According to PET-OMat-S (machine-learned potential), Ba2Ag5LaSe5S (Cm) (+1% biaxial strain in the (010) plane) has a volume of 27 Å³/atom.
At the PBEsol level, GaAl5N3As3 (P3m1) shows a volume of 16 Å³/atom.
According to vdW-DF2, Se$_{2}$SnTe$_{2}$Zr (#156) has a volume of 33 Å³/atom.
According to r2SCAN+rVV10, AlNi$_{2}$Ta (#123) has a volume of 13 Å³/atom.
At the PBEsol level, IrNi2ZnB (P4/mmm) shows a volume of 12 Å³/atom.
According to HSE06, PPt$_{3}$Y (#99) has a volume of 17 Å³/atom.
According to HSE06, S$_{4}$Sc$_{3}$ (#139) (biaxially strained by -1.6% in the (100) plane) has a volume of 19 Å³/atom.
According to TM, Ba$_{2}$O$_{6}$PbSn (#146) has a volume of 17 Å³/atom.
As measured, CdCl2 (R-3m) has a volume of 24.94 Å³/atom (diffraction). According to r2SCAN+D3(BJ), cadmium dichloride (CdCl$_{2}$) (#164) has a volume of 25 Å³/atom.
According to PBEsol, Al$_{3}$Ru$_{4}$Zr (#123) has a volume of 14 Å³/atom.
At the PET-MAD-S 1.6 (machine-learned potential) level, Sr2MgZn (Cmmm) shows a volume of 33 Å³/atom.
At the PET-OMAD-S (machine-learned potential) level, AuPbSb (#216) shows a volume of 27 Å³/atom.
According to PBEsol, AgCu$_{5}$Ta$_{2}$ (#123) has a volume of 13 Å³/atom.
At the r2SCAN+SOC level, Al$_{6}$YZr$_{2}$ (#191) shows a volume of 19 Å³/atom.
At the SevenNet-l3i5+D3(BJ) (machine-learned potential) level, Al4P3As (P3m1) shows a volume of 21 Å³/atom.
As measured, SiO2 (P3221) has a volume of 13.03 Å³/atom (diffraction). According to PBEsol, SiO2 (P6322) has a volume of 16 Å³/atom.